Calculated properties

According to PET-OMat-S (machine-learned potential), Ca1 La1 N1 O1 in No. 160 (remark: without LO-TO splitting) has a highest-frequency Γ mode without LO–TO splitting of 461 cm^-1.
At the PBEsol level, Ba3 O7 Sn2 in No. 65 (+2% biaxial strain parallel to (001), zero out-of-plane strain) (remark: without LO-TO splitting) shows a highest-frequency Γ mode without LO–TO splitting of 676 cm^-1.
According to PBEsol, Ga1 Ni3 Si2 in No. 191 (remark: without LO-TO splitting) has a highest-frequency Γ mode without LO–TO splitting of 416 cm^-1.
At the MACE-MPA-0 (machine-learned potential) level, Ca1 Cd1 Cu4 in No. 216 (at the lattice parameters of CaCu$_4$In) (remark: without LO-TO splitting) shows a highest-frequency Γ mode without LO–TO splitting of 218 cm^-1.
At the r2SCAN level, Mg2CdZnSe4 in Cm (-0.8% biaxial strain in the (001) plane) (remark: without LO-TO splitting) shows a highest-frequency Γ mode without LO–TO splitting of 303 cm^-1.
According to r2SCAN, Ag2 I4 Pb1 in No. 12 (remark: without LO-TO splitting) has a highest-frequency Γ mode without LO–TO splitting of 125 cm^-1.
According to PBEsol, Zn2FeH6 in Fm-3m (remark: without LO-TO splitting) has a highest-frequency Γ mode without LO–TO splitting of 1994 cm^-1.
According to PBEsol, Ir1 Mo1 Pt1 W1 in No. 47 (remark: without LO-TO splitting) has a highest-frequency Γ mode without LO–TO splitting of 190 cm^-1.
According to r²SCAN+D3(BJ), Ar in Pm-3n (at 6 GPa) (remark: without LO-TO splitting) has a highest-frequency Γ mode without LO–TO splitting of 263 cm^-1.
At the r2SCAN level, NaInO2 in R-3m (remark: without LO-TO splitting) shows a highest-frequency Γ mode without LO–TO splitting of 494 cm^-1.
At the r2SCAN level, B4 Mn1 W1 in No. 71 (remark: doubtful; without LO-TO splitting) shows a highest-frequency Γ mode without LO–TO splitting of 862 cm^-1.
At the r2SCAN level, BaCo2F6 in P-31m (+1.6% uniaxial strain along [11-20]) (remark: without LO-TO splitting) shows a highest-frequency Γ mode without LO–TO splitting of 448 cm^-1.
At the PBEsol level, defect chalcopyrite CdAl$_2$Te$_4$ (remark: without LO-TO splitting) shows a highest-frequency Γ mode without LO–TO splitting of 326 cm^-1.
At the PET-MAD-S 1.6+D3(BJ) (machine-learned potential) level, Rb2SnCl2Br4 in C2/m (remark: without LO-TO splitting) shows a highest-frequency Γ mode without LO–TO splitting of 292 cm^-1.
According to PBEsol, B1 Ga2 Lu1 Ru2 in No. 123 (remark: without LO-TO splitting) has a highest-frequency Γ mode without LO–TO splitting of 616 cm^-1.
According to HSE06+D3, Cd1 Cl6 Sr2 in No. 162 (at 1.5 GPa) (remark: without LO-TO splitting) has a highest-frequency Γ mode without LO–TO splitting of 216 cm^-1.
According to r2SCAN, K1 S1 Sb1 in No. 11 (remark: without LO-TO splitting) has a highest-frequency Γ mode without LO–TO splitting of 384 cm^-1.
At the PBEsol level, F4 K1 Mg1 Tl1 in No. 107 (remark: without LO-TO splitting) shows a highest-frequency Γ mode without LO–TO splitting of 455 cm^-1.
According to HSE06, Br1 Cl5 Cs2 Ge1 in No. 107 (+1.6% [110] uniaxial strain) (remark: without LO-TO splitting) has a highest-frequency Γ mode without LO–TO splitting of 306 cm^-1.
At the r2SCAN level, N3 W1 Y1 in No. 26 (remark: without LO-TO splitting) shows a highest-frequency Γ mode without LO–TO splitting of 945 cm^-1.
According to r2SCAN, B1 Cu2 Ga1 Te4 in No. 82 (-0.5% [100] uniaxial strain) (remark: without LO-TO splitting) has a highest-frequency Γ mode without LO–TO splitting of 482 cm^-1.
At the PBEsol level, ordered CuIn$_{0.5}$Ga$_{0.5}$Se$_2$ in No. 82 (+1% [110] uniaxial strain) (remark: without LO-TO splitting) shows a highest-frequency Γ mode without LO–TO splitting of 231 cm^-1.
In the lab, unstrained BN (zinc blende (cubic), F-43m) shows a highest zone-centre phonon of 1056 cm⁻¹ (Raman scattering). At the HISS level, BN in F-43m (+3.6% uniaxial strain along [001]) (remark: without LO-TO splitting) shows a highest-frequency Γ mode without LO–TO splitting of 1088 cm^-1.
In experiments on unstrained ZrC (Fm-3m), the zone-centre TO phonon is 13 THz, or 434 cm⁻¹ (zone-centre optical mode, TO and LO not distinguished). According to r2SCAN, cubic ZrC (under biaxial strain of -1.5% in the (110) plane) (remark: without LO-TO splitting) has a highest-frequency Γ mode without LO–TO splitting of 450 cm^-1.
According to PBEsol, PbGe in C2/m (at 2 GPa) (remark: without LO-TO splitting) has a highest-frequency Γ mode without LO–TO splitting of 260 cm^-1.
At the optB88-vdW level, L12 Pt3Ag in Pm-3m (-1% uniaxial strain along [110]) (remark: without LO-TO splitting) shows a highest-frequency Γ mode without LO–TO splitting of 198 cm^-1.
According to PBEsol, Cr1 Nb6 in No. 12 (+0.5% [100] uniaxial strain) (remark: without LO-TO splitting) has a highest-frequency Γ mode without LO–TO splitting of 235 cm^-1.
According to r2SCAN, Ga4PAsSb2 in Amm2 (remark: without LO-TO splitting) has a highest-frequency Γ mode without LO–TO splitting of 321 cm^-1.
At the PBEsol level, C3 Nb1 Ru1 W1 in No. 38 (remark: without LO-TO splitting) shows a highest-frequency Γ mode without LO–TO splitting of 693 cm^-1.
At the PET-OMAD-S (machine-learned potential) level, K2 Mg1 Sn1 Te4 in No. 121 (remark: without LO-TO splitting) shows a highest-frequency Γ mode without LO–TO splitting of 245 cm^-1.
At the r2SCAN level, LaYO3 in P21/m (remark: without LO-TO splitting) shows a highest-frequency Γ mode without LO–TO splitting of 600 cm^-1.
At the PBEsol level, ordered In$_{0.5}$Ga$_{0.5}$As$_{0.25}$P$_{0.5}$Sb$_{0.25}$ in No. 3 (under biaxial strain of +2% in the (100) plane) (remark: without LO-TO splitting) shows a highest-frequency Γ mode without LO–TO splitting of 302 cm^-1.